PET-OMat-S (machine-learned potential) predicts that Pt7Au (space group Fm-3m, cubic) has a volume per atom of 16 Å³/atom.
EAM (force field) gives Ti2AuAgAl2 (space group P-6m2) a volume per atom of 18 Å³/atom.
HSE predicts that TiCu3Ga4 (space group P4/mmm, tetragonal) has a volume per atom of 14 Å³/atom.
HSE gives Li6YLuAs4 (space group C2/m, monoclinic) ((100)-plane biaxial strain: +3%) a volume per atom of 18 Å³/atom.
EAM (force field) gives WMo5 (space group Cmmm) a volume per atom of 16 Å³/atom.
PET-OMat-S (machine-learned potential) gives Ru2PtGa4 (space group I4/mmm, tetragonal) a volume per atom of 16 Å³/atom.
PET-OMAD-S (machine-learned potential) gives PtRuCuAl3 (space group Pmm2, orthorhombic) a volume per atom of 16 Å³/atom.
PET-MAD-S 1.6 (machine-learned potential) gives K3AlP2 (space group Ibam, orthorhombic) ((001)-plane biaxial strain: +1.6%) a volume per atom of 30 Å³/atom. Experiment gives unstrained K3AlP2 (P-1) a volume of 29.67 Å³/atom (diffraction).
r²SCAN+rVV10 gives PbNb2O6 (space group C2/m, monoclinic) ((001)-plane biaxial strain: +3%) a volume per atom of 15 Å³/atom. Experimentally, unstrained PbNb2O6 (R3m) has a volume of 13.62 Å³/atom (diffraction).
SOGGA gives NbNiGe (space group P4/nmm, tetragonal) a volume per atom of 14 Å³/atom.
GGA-PBEsol gives Mg2HfO4 (space group Fd-3m, cubic) (at p = 12 GPa) a volume per atom of 11 Å³/atom.
PET-OMAD-S (machine-learned potential) predicts that Sc6AlN7 (space group Immm, orthorhombic) ((001)-plane biaxial strain: -1.6%) has a volume per atom of 10 Å³/atom.
DFT-LDA predicts that KRb2Cu3AsP (space group R3m) has a volume per atom of 24 Å³/atom.
GGA-PBEsol gives HfTiNb8 (space group Cmmm, orthorhombic) ((010)-plane biaxial strain: +3%) a volume per atom of 18 Å³/atom.
PET-OMat-S (machine-learned potential) predicts that B2 CoTi (space group Pm-3m, cubic) has a volume per atom of 13 Å³/atom.
PET-MAD-S 1.6 (machine-learned potential) predicts that Cs2Li2Cd2Se3S (space group C2) has a volume per atom of 28 Å³/atom.
HSE gives WPd2 (space group Immm, orthorhombic) ((001)-plane biaxial strain: +2%) a volume per atom of 15 Å³/atom.
GGA-PBEsol gives TaWCo4 (space group Cmmm, orthorhombic) a volume per atom of 12 Å³/atom.
PET-MAD-S 1.6 (machine-learned potential) predicts that In3AsSeS (space group C2, monoclinic) has a volume per atom of 23 Å³/atom.
optB88-vdW gives TaRh2Cu (space group P4/mmm, tetragonal) a volume per atom of 14 Å³/atom.
GGA-PBEsol gives CdHgO2 (space group P63/mmc, hexagonal) a volume per atom of 16 Å³/atom. In the lab, CdHgO2 (C2/m) shows a volume of 15.04 Å³/atom (diffraction).
r²SCAN gives L12 ScAl3 (space group Pm-3m, cubic) a volume per atom of 17 Å³/atom.
GGA-PBEsol gives SrPbSSe (space group R3m, rhombohedral) a volume per atom of 28 Å³/atom.
DFT-LDA predicts that Ca2AgSi (space group Fm-3m, cubic) has a volume per atom of 22 Å³/atom.